Formula; Symmetry; System; observed; Method; Calculated band gap [eV]
ilmenite CdSnO3; R-3; -; band gap = 3.07 eV (ilmenite); HSE06@PBE; 2.7
CoNiAl2; P4/mmm; (110) surface, 8.0 Å film; -; WC; 0.0
ZrTiO4; I41/a; (001) surface, 7.8 Å film; bulk ZrTiO4 (alloy, Pbcn): band gap = 3.65 eV (diffuse reflectance at room temperature); LDA; 3.1
rock-salt BaSe; Fm-3m; (110) surface, 11.6 Å film; bulk BaSe (Fm-3m): band gap = 3.58 eV; PBEsol+D3; 1.4